First-principles data

When the MnP-type iron monophosphide(100) surface (Pnma) (10.2 Å thin film) is calculated with AM05 (remark: not the ground state), the N(E) within ~0.2 eV of EF is 0.783 states/eV per atom, the spin polarisation in the vicinity of the Fermi level is -22.95 % and the largest atomic spin magnetic moment is 1.143 μ_B.
We ran GFN1-xTB (tight binding) on trigonal Al3Ga3P2As4 (P3m1) and found that its arithmetic mean of the Voigt and Reuss shear moduli is 32.28 GPa, its Young's modulus (Voigt–Reuss–Hill average) is 82.67 GPa, its c11 is 111.3 GPa, its c12 is 45.02 GPa, its c13 is 31.16 GPa and its c33 is 128.0 GPa.
As measured, HfSiO4 (I41/amd) has a volume of 10.73 Å³/atom (diffraction). We ran MACE-MPA-0+D3(BJ) (machine-learned potential) on reidite-type hafnium silicate and found that its mean atomic volume is 9.8 Å³/atom.
We ran DFT (PBE) on β-ZnPd (P4/mmm) and found that its formation energy is -0.56 eV atom⁻¹.
We ran DFT (r2SCAN) on monoclinic SnSi2 (C2/m) and found that its N(E) within ~0.4 eV of EF is 0.117 states/eV per atom.
When cubic Al4Y3LaO12 (Im-3m) is calculated with DFT (r2SCAN), the electron effective mass m* is 0.50 m₀.
When the monoclinic TiGeSi(010) surface (C2/c) (16.7 Å thin film) is calculated with DFT (PBE) (remark: doubtful: it includes the strain energy of another functional's geometry), the specific surface energy is 1.41 J/m².
When the tetragonal Ga3PdLa(100) surface (I-4m2) (6.3 Å thin film) is calculated with DFT-LDA, the specific surface energy is 1.32 J/m².
We ran DFT (r2SCAN) on the 2H-aluminum phosphide(10-10) surface (6.7 Å thin film) and found that its ionisation energy is 5.99 eV.
As measured, MnO2 (β, P42/mnm) has an electron affinity of 5.29 eV (pyrolytic, n-type, high vacuum after heat treatment). We ran DFT (PBE) on the ramsdellite manganese dioxide(001) surface (4.6 Å thin film) (remark: not the ground state) and found that its E_vac − E_CBM is 6.04 eV.
Measurements on PdAsP (phase not stated) find a band gap of 0.45 eV. When PdAsP (Cc) is calculated with GW (G₀W₀@PBE), the calculated bandgap is 0.75 eV.
We ran SevenNet-l3i5 (machine-learned potential) on the (11-20) surface of CoMnN2 (R3m) (6.0 Å film) and found that its specific surface energy is 1.10 J/m².
When a sheet of Sb2SSeTe (R3m) (2 layers) is calculated with HSE06@PBE, the calculated bandgap is 0.57 eV.
When a germanium atom occupying a silicon lattice site in tetragonal ditantalum silicide (I4/mcm) (sublattice concentration 1/8) is calculated with DFT (PBE) (remark: doubtful: it includes the strain energy of another functional's geometry), the substitution energy is 1.01 eV.
We ran DFT (r2SCAN) on rhombohedral Al6O (R-3m) and found that its formation energy is -0.52 eV atom⁻¹.
We ran DFT (r2SCAN) on the tetragonal NiRu(110) surface (P4/mmm) (9.1 Å thin film) and found that its mean NN distance is 2.507 angstrom, its vertical distance between the film's topmost and bottommost nuclei is 7.161 angstrom and its shortest interatomic distance d_min is 2.475 angstrom.
We ran DFT (PBEsol) on the orthorhombic magnesium silicon nitride(100) surface (Pna21) (10.6 Å thin film) and found that its ionisation energy is 4.84 eV.
Experimentally, GaS (3-layer polytype, R-3m) has a band gap of 2.55 eV (film, room-temperature photoluminescence). We ran DFT-LDA on rhombohedral gallium(II) sulfide (R-3m) and found that its calculated bandgap is 1.26 eV.
We ran hybrid DFT (HSE06) on a (110) film of Cs2PtBr6 (about 8 Å thick, with F for the outermost Br) and found that its ionisation energy is 6.80 eV.
When the trigonal ordered HgSe0.5Te0.5(11-20) surface (P3m1) (6.6 Å thin film) is calculated with DFT-LDA, the mean NN distance is 2.631 angstrom, the vertical distance between the film's topmost and bottommost nuclei is 4.937 angstrom and the shortest interatomic distance d_min is 2.571 angstrom.
We ran PET-MAD-S 1.6+D3(BJ) (machine-learned potential) on triclinic SbAs3P4 (P1) (remark: doubtful: it relaxed to a cell whose proportions differ from the given one's by over 8%) and found that its arithmetic mean of the Voigt and Reuss shear moduli is 15.85 GPa, its Young's modulus (Voigt–Reuss–Hill average) is 39.76 GPa, its max. Γ phonon freq. (computed cell) is 344.4 cm^-1, its alloy formation enthalpy from the Cmc21 parent compounds AsP and SbP is 6.312 meV/atom and its ν_VRH is 0.254.
When the monoclinic NbMnSi2(001) surface (P21) (9.5 Å thin film) is calculated with DFT (PBEsol), the net spin moment is 0.26 μB per atom.
We ran RPBE+D3 on the tetragonal CuAl(110) surface (P4/mmm) (4.0 Å thin film) and found that its work function Φ is 4.37 eV.
When the tetragonal Ti2HfN2O(110) surface (I4mm) (6.5 Å thin film) is calculated with DFT (PBEsol), the mean NN distance is 2.068 angstrom, the vertical distance between the film's topmost and bottommost nuclei is 4.583 angstrom and the shortest interatomic distance d_min is 1.960 angstrom.
When a neutral S vacancy (next to 3 Mo) in MoVS2Se2 (P3m1) (24-atom cell) is calculated with PBE+D3(BJ), the N(E) within ~0.4 eV of EF is 0.357 states/eV per atom, the spin polarisation in the vicinity of the Fermi level is -16.54 %, the total spin moment per cell is 3.271 μ_B and the largest atomic spin magnetic moment is 0.732 μ_B.
When a two-dimensional structure of monoclinic Bi4Sb2Te9 (C2/m) (1 layer thick) is calculated with PBE+D3(BJ), the cleavage energy Ecl is 0.45 J/m².
When orthorhombic ordered PtGe0.5Si0.5 (Pmc21) is calculated with AM05 (remark: doubtful: it includes the strain energy of another functional's geometry), the formation energy is -0.60 eV atom⁻¹.
When a neutral tantalum-site vacancy in hexagonal ordered Ta0.5Nb0.5N (P-6m2) (supercell size: 36 atoms) is calculated with DFT (PBEsol), the N(E) within ~0.4 eV of EF is 0.192 states/eV per atom.
We ran DFT (PBE) on the trigonal ordered Si0.5Ge0.25Sn0.25(11-20) surface (P3m1) (6.2 Å thick hydrogen-passivated film) and found that its surface energy referenced to the bulk and molecular H2 is 0.202 J/m².
We ran PBE0@PBE on Si2GeN4 (P21/m) and found that its calculated maximum bandgap in the neighbourhood of the Fermi energy is 5.946 eV and its calculated energy of the lowest unoccupied state relative to the highest occupied state is 5.946 eV.
When the trigonal GaAl2Li3O6(10-10) surface (P31m) (9.3 Å thin film) is calculated with MACE-MPA-0 (machine-learned potential), the specific surface energy is 0.99 J/m².
We ran DFT (r2SCAN) on FeCo2Pt (Pmmm) and found that its N(E) within ~0.2 eV of EF is 0.810 states/eV per atom, its average Fermi velocity is 3.349 10⁵ m/s, its spin polarisation in the vicinity of the Fermi level is -66.62 % and its largest atomic spin magnetic moment is 2.949 μ_B.